DFT results

Formula  Space group  Case  Method  Result  experimental value
(2 1 0)-oriented Zr<sub>5</sub>CrSb<sub>2</sub> surface  I4/mcm, #140  -  r²SCAN  E<sub>surf</sub> 1.49 J m-2  -
Hf<sub>6</sub>Al<sub>2</sub>N  Fm-3m, #225  single iron impurity atom  PBEsol  dilute heat of solution of Fe 0.55 eV; E<sub>sol</sub>(Fe) at the solubility limit 1.20 eV; change in supercell volume due to one Fe atom -3.4 Å³  -
HfSiTe  P4/nmm  -  r²SCAN+rVV10  E<sub>exfol</sub> 27.8 meV/Å^2; non-dispersion part of the exfoliation energy 6.9 meV/Å^2  -
(1 1 1)-oriented CaBe2Ge2-type LaNi<sub>2</sub>As<sub>2</sub> surface  -  no spin  r²SCAN  E<sub>surf</sub> 1.06 J m-2  -
Sc<sub>6</sub>Zr<sub>2</sub>O  C2/m, #12  -  r²SCAN  γ (most stable face and termination) 1.20 J m-2; work function ϕ of the energetically favoured termination of the easiest-to-form crystal face 3.44 eV  -
Cu3Au-type MgPt<sub>3</sub>  -  -  r²SCAN  formation energy per atom -0.63 eV/atom  formation enthalpy = -178 kJ/mol (powder, 298 K, solution calorimetry in tin)
ZnInAsTe  R3m  (11-20) surface  r²SCAN+rVV10  depth of the conduction band minimum below the vacuum level in semilocal DFT 4.43 eV; VBM depth below vacuum (semi-local functional) 5.20 eV  -
DyCuSi  P63/mmc  (0001) surface, slab: large  r²SCAN  E<sub>ads</sub>(H) from r2SCAN -1.184 eV  -
Cu2CoB2O6  P21/c  -  r²SCAN+U  maximum local magnetic moment 2.63 Bohr magnetons; saturation magnetization 0.00 T; ferromagnetic stabilization energy relative to the lowest competing magnetic order -9 meV per magnetic atom  -
MnGe<sub>2</sub>I<sub>6</sub>  P-31m, #162  -  r²SCAN+rVV10  calculated density 5.09 g/cm^3; energy relative to competing phases 0 meV/atom; crystal binding energy relative to isolated atoms 2.73 eV/atom  -
cubic Rb<sub>2</sub>Se  -  -  r²SCAN+rVV10  Wulff shape elongation 1; particle flatness (Wulff model) 1; average surface energy γ<sub>avg</sub> of the Wulff particle 0.21 J m-2; nanoparticle formation energy (size 5 nm) -1.182 eV/atom  -
Al<sub>5</sub>C<sub>3</sub>N  P6<sub>3</sub>mc, #186  -  HSE06  calculated min. direct gap 2.44 eV  -